Simulation summary

the Boltzmann equation for a metal (r2SCAN, scaled by Ziman's formula, with PBEsol's spin-orbit correction) gives Ta4NbGe3 (I4/mcm) (spin-orbit: if heavy) a phonon contribution to the resistivity at 77 K from Ziman's formula with the r2SCAN functional and any spin-orbit coupling (SOC) correction of 7.17 micro-ohm cm.

r2SCAN+rVV10 predicts that Gd$_{2}$SeI$_{2}$ (R$\bar{3}$m, no. 166) has a mean atomic volume of 31.9 Å^3/atom.

r2SCAN predicts that Ho$_{2}$Pt$_{8}$B (Pm, no. 6) has a calculated density of 17.71 g/cm³, a formation energy with respect to competing phases of 53 meV atom⁻¹ and a N(E$_{F}$) of 0.48 per eV per atom.

r2SCAN gives TmCuIn$_{2}$ (I4/mmm, no. 139) a ρ(300 K) for 8 nm × 8 nm wire (r2SCAN, SOC-corrected where applicable) of 29.1 micro-ohm cm, an electron Drude lifetime τ$_{D}$ at T = 300 K from r2SCAN, with spin–orbit correction if any of 14.7 fs, a phonon contribution to the resistivity at 77 K from Ziman's formula with the r2SCAN functional and any spin-orbit coupling (SOC) correction of 2.75 micro-ohm cm, a ħω_p (r2SCAN, incl. any SOC correction) of 4.98 eV, a temperature coefficient of resistivity (TCR) due to electron-phonon scattering at 300 K of 0.345 % per K and a resistivity anisotropy ρ$_{max}$/ρ$_{min}$ (r2SCAN, with any spin-orbit correction) of 2.13.

HSEsol predicts that Cu$_{2}$SnSeS$_{2}$ (Cc, no. 9) has a mean atomic volume of 20.6 Å^3/atom.

r2SCANh predicts that Pb$_{2}$Ti$_{3}$O$_{8}$ (P2$_{1}$/m, no. 11) (nonmagnetic calculation) has a calculated band gap of 3.63 eV.

r2SCAN gives InGaO$_{3}$ II a net magnetic moment μ of 0.00 μB per atom.

r2SCAN+rVV10 predicts that FeCo$_{4}$Al (P3m1, no. 156) has a calculated band gap of 0.00 eV.

Boltzmann equation in r2SCAN predicts that MgNiGe2O6 (R3) (temperature: 300, grain: 50) (remark: without scattering by spins) has a lattice thermal conductivity (κ$_{xx}$ + κ$_{yy}$ + κ$_{zz}$)/3 at 300 K (r2SCAN, BTE) of 16.16 W/(m·K), a κ$_{lat}$ along the lowest-conductivity axis (T = 300 K, BTE, r²SCAN) of 14.86 W/(m·K), a ratio of maximum to minimum directional lattice thermal conductivity at 300 K from the Boltzmann transport equation with the r2SCAN functional of 1.13 and an average lattice thermal conductivity at 300 K for a grain size of 50 nm (r2SCAN) of 6.9 W/(m·K).

AMSET without the carriers' screening of phonons (r2SCAN's bands fitted to HSE06's, with spin-orbit coupling) predicts that Na$_{2}$SiO$_{3}$ (Cmc2$_{1}$, no. 36) has a ratio of POP to total scattering rate for holes in the pristine crystal at T = 600 K of 93 %, a thermoelectric power factor (PF) anisotropy ratio, best/worst axis, with hole doping optimized for the best axis (AMSET, T = 600 K) of 2.4, a (S²σ)_max for hole doping along the highest-PF axis (AMSET, T = 600 K) of 1.8 μW/(cm K²), a σ (p = 10¹⁹ cm⁻³, 600 K, AMSET) of 0.00 S/cm and an AMSET-calculated mobility at 600 K for a hole concentration of 10¹⁹ cm⁻³ of 0.0 cm² V⁻¹ s⁻¹.

r2SCAN gives rock-salt VC a r2SCAN electron-phonon resistivity at 300 K in the lowest-resistivity direction of 34.71 micro-ohm cm.

r2SCAN predicts that the (10-1) surface of K4Fe2O5 (P21/c) (remark: perhaps lowered by a distortion) has a surface energy per unit area of 0.49 J m-2.

r2SCAN predicts that AlB2-type TiB$_{2}$ (P6/mmm, no. 191) has a shear modulus of 268 GPa and a Young's modulus E of 599 GPa. In experiments on it, the shear modulus is 263 GPa and the Young's modulus is 583.5 GPa (single crystal, 300 K, rectangular parallelepiped resonance).

r2SCAN gives CaPd$_{3}$Si$_{2}$ (C2/m, no. 12) a ΔH$_{f}$ of -0.79 eV atom⁻¹.

r2SCAN predicts that TiW3P4 (P-6m2) has a shear modulus of 145 GPa and a Young's modulus E of 356 GPa.

r2SCAN+rVV10 gives the (101) surface of KBaAg2Te4 (I4mm) a surface energy per unit area of 0.51 J m-2.